Calculated properties

compound  symmetry  case  experiment  method  remark  result
rhombohedral Ge4SSeTe2  R-3m  -  -  DFT (r2SCAN)  -  calculated VBM–CBM gap 0.3 eV
cubic Ti7Ge  Pm-3  -  -  DFT (r2SCAN)  -  formation energy from the elements -0.2 eV per atom
tetragonal Ga4BP5  I-4m2  -  -  BLYP+D3(BJ)  -  calculated VBM–CBM gap 0.8 eV
orthorhombic Ta4CuAu2  Cmmm  -  -  hybrid DFT (HSE06)  -  lowest optical phonon frequency at Γ (imaginary shown as negative) 54.82 cm-1
orthorhombic TiTaP  Pmmn  -  -  vdW-DF-cx  -  average DOS within approximately ±0.2 eV of the Fermi level 0.537 states/eV per atom
rock-salt SnTe  Fm-3m  +1% uniaxial strain along [110]  -  DFT (r2SCAN)  -  ΔE vs. the undeformed cell 0.572 meV atom⁻¹; uniaxial normal stress (compression negative) 0.566 GPa
triclinic InGaAs2O8  P-1  -  -  SCAN  -  calculated VBM–CBM gap 1.4 eV
rhombohedral Cu3VSe3Te  R3m  -  -  AM05+U  -  volume 23 A^3/atom
orthorhombic MnO  Cmc21  -3% biaxial strain parallel to (001), zero out-of-plane strain  unstrained MnO (Fm-3m): band gap = 3.9 eV  DFT (r2SCAN)  -  calculated VBM–CBM gap 0.6 eV
tetragonal Hf2CrRh  P4/mmm  -  -  PET-OMat-S (machine-learned potential)  -  formation energy from the elements -0.4 eV per atom
rhombohedral BaTaN2  R-3m  -  -  optB88-vdW  -  elastic-constant Debye temperature TD 450.1 K
tetragonal CeFeCoP2  I-4m2  -  -  WC  -  calculated VBM–CBM gap 0.0 eV
cubic Ti6InGaN2  Fm-3m  -  -  DFT (LDA)  -  volume 14 A^3/atom
Ag2CdGeS2Te2  C2  -  -  hybrid DFT (HSE06)  -  theoretical density 5.457 g/cm³; mean nearest-neighbour (NN) spacing 2.459 Å; lattice parameter a 13.52 Å; lattice constant b 5.977 Å; c-axis length 5.963 Å; conventional unit-cell parameter β 114.6 degrees
Mo2CrMn3  R-3m  -0.5% biaxial strain in the (0001) plane  -  DFT (PBEsol)  -  average DOS within approximately ±0.2 eV of the Fermi level 1.475 states/eV per atom; ΔE vs. the undeformed cell 0.930 meV atom⁻¹; average in-plane normal stress (+ tensile, − compressive) -2.400 GPa
hexagonal CoS  P63/mmc  fixed TaS cell  -  DFT (PBEsol)  -  net spin moment 0.7 μB per atom
triclinic KCdGaTe3  P1  -  -  hybrid DFT (HSE06)  -  calculated direct gap Eg,dir 1.151 eV
tetragonal LuMgNO  P4/mmm  -  -  DFT (r2SCAN)  -  formation energy from the elements -2.4 eV per atom
CdAlBiTe  R3m  -  -  PET-OMAD-S (machine-learned potential)  -  lowest optical phonon frequency at Γ (imaginary shown as negative) 31.04 cm-1; average κL at room temperature 5.437 W m-1 K-1; lattice thermal conductivity perpendicular to the c axis at room temperature 5.530 W m-1 K-1; κL along the c axis at room temperature 5.252 W m-1 K-1; directionally averaged lattice thermal conductivity at room temperature without isotope scattering 5.498 W m-1 K-1
rhombohedral Ni4Au  R-3m  -  -  hybrid DFT (HSE06)  doubtful: the cell isn't fully relaxed  calculated VBM–CBM gap 0.0 eV
monoclinic Sr2TaNbF14  Pm  -  -  DFT (PBEsol)  -  lowest optical phonon frequency at Γ (imaginary shown as negative) 52.00 cm-1; mean clamped-ion dielectric constant 2.559; directionally averaged long-wavelength refractive index 1.600
hexagonal LaRu2Zn3  P6/mmm  -  -  DFT (PBEsol)  -  lowest optical phonon frequency at Γ (imaginary shown as negative) 94.01 cm-1
tetragonal Au2AgZn  P4/mmm  at 12 GPa  -  DFT (r2SCAN)  without LO-TO splitting  highest Γ-point phonon frequency 203 cm-1
orthorhombic Cu2HgZrSe2Te2  Fmm2  -  -  hybrid DFT (HSE06)  -  calculated VBM–CBM gap 0.9 eV
KSeAsS  Cc  -  -  hybrid DFT (HSE06)  -  volume 33 A^3/atom
tetragonal Mn3Ge  I4/mmm  -  -  DFT (PBEsol)  not the ground state  lowest optical phonon frequency at Γ (imaginary shown as negative) 217.6 cm-1
trigonal SrPtSeO6  P312  fixed SrPtWO6 cell  -  PBE0  -  calculated VBM–CBM gap 4.2 eV
YRh2PtB  P4/mmm  on the lattice of LaRh2PtB  -  DFT (PBEsol)  -  average DOS within approximately ±0.2 eV of the Fermi level 0.065 states/eV per atom
IrAl3  Pm-3n  -  -  DFT (r2SCAN)  -  dimensionless electron–phonon coupling λel-ph 0.164; electron mean free path at room temperature 26.98 nm
orthorhombic Ag2HgSiS4  Pmn21  -  -  DFT (PBEsol)  -  formation energy from the elements -0.4 eV per atom
trigonal Ba3Zr2PbO9  P-3m1  (0001) in-plane biaxial strain of -0.75%  -  DFT (PBEsol)  -  ΔE vs. the undeformed cell 1.436 meV atom⁻¹; average in-plane normal stress (+ tensile, − compressive) -2.071 GPa
hexagonal La2LiZnSi2  P-6m2  -  -  DFT (r2SCAN)  -  formation energy from the elements -0.6 eV per atom